Computed values

When ScIn3N4 in Pm-3m (+2.4% uniaxial strain along [111]) is calculated with PBE, the lattice constant a is 4.692 Å, the density is 7.166 g/cm³, the mean distance to the nearest neighbour is 2.346 Å, the shortest distance from In to its first shell of neighbours is 2.346 Å, the longest distance from In to its first shell of neighbours is 2.346 Å and the mean transverse strain is -0.454 %. We ran PET-OMAD-S (machine-learned potential) on 4H-Ge in P63/mmc (-4.5% biaxial strain in the (0001) plane) and found that its volume is 21 Å³/atom. Experimentally, unstrained Ge (Fd-3m) has a volume of 22.64 Å³/atom (298 K, diffraction). We ran PET-MAD-S 1.6+D3(BJ) (machine-learned potential) on CaF2I2Sr in No. 166 and found that its shear modulus (Hill average) is 9.93 GPa, its Young's modulus (Hill average) is 26.05 GPa, its elastic constant C11 is 66.55 GPa, its elastic constant C12 is 18.06 GPa, its elastic constant C13 is 9.55 GPa and its elastic constant C33 is 25.21 GPa. When titanium(IV) oxide in No. 137 is calculated with PBEsol, the volume is 10 Å³/atom. In the lab, TiO2 (P42/mnm) shows a volume of 10.40 Å³/atom (diffraction). We ran r2SCAN+rVV10 on In4PAs2Sb in Pmm2 (remark: doubtful: it includes the strain energy of another functional's geometry) and found that its formation energy is -0.3 eV/atom. When MoSeTe in No. 187 ((0001) in-plane biaxial strain of +2%) is calculated with LDA, the theoretical smallest direct gap is 0.541 eV. When molybdenum monophosphide in No. 187 is calculated with PBE, the elastic constant C13 is 148.9 GPa, the elastic constant C33 is 473.2 GPa, the elastic constant C44 is 166.7 GPa, the Poisson's ratio (Hill average) is 0.243, the longitudinal speed of sound in a polycrystal is 7.388 km/s and the transverse speed of sound in a polycrystal is 4.302 km/s. We ran PBE+U on Mg2O4V in No. 141 and found that its lattice constant a is 6.038 Å and its lattice constant c is 8.226 Å. When AlCoCuW in No. 25 is calculated with optB86b-vdW, the volume is 13 Å³/atom. We ran r2SCAN on MoN5W4 in No. 8 and found that its density of states within about 0.2 eV of the Fermi level is 0.508 states/eV per atom. We ran PBE on CuGaH6K2 in No. 225 (at 3 gigapascals) and found that its density of states within about 0.2 eV of the Fermi level is 0.115 states/eV per atom. When AuIrLi in No. 74 is calculated with PET-OMat-S (machine-learned potential) (remark: without LO-TO splitting), the highest zone-center phonon frequency is 269 cm-1. When S8Sn3Ti in No. 166 is calculated with B3LYP, the theoretical band gap is 1.7 eV. We ran WC on vacancy-ordered double perovskite Cs2PtCl6 in Fm-3m (-0.75% biaxial strain in the (001) plane) and found that its mean electron effective mass is 0.84 m_e. We ran PBE on t-platinum dibismuthide ((0001) in-plane biaxial strain of -3%) and found that its strain normal to the (0001) plane is 4.038 %. When Fe2OSe in No. 65 is calculated with PET-OMat-S (machine-learned potential), the bulk modulus is 68 GPa.